Computed values

- LaCoBi2 (P4/nmm): WC total magnetic moment per atom 0.3 μ_B/atom
- monoclinic sodium nickelate, +1.5% biaxial (001) strain at constant perpendicular cell length: r²SCAN total magnetic moment per atom 0.2 μ_B/atom
- UPd2Ga2 (I4/mmm): r²SCAN total magnetic moment per atom 0.0 μ_B/atom
- Mn2Cd5Ga (Pbam): r²SCAN+rVV10 total magnetic moment per atom 0.9 μ_B/atom
- VCu3 (P63/mmc): BLYP total magnetic moment per atom 0.0 μ_B/atom
- Fe2AlB2 (Cmmm), under +3.6% shear between [100] and [001]: TASK total magnetic moment per atom 0.6 μ_B/atom; vs expt.: unstrained Fe2AlB2 (Cmmm): saturation moment per atom 0.48 μB (2 K, saturation magnetisation)
- TlNiScF6 (P312): optB88-vdW total magnetic moment per atom 0.2 μ_B/atom
- CrPt12Zn3 (P4/mmm): HSE06 total magnetic moment per atom 0.2 μ_B/atom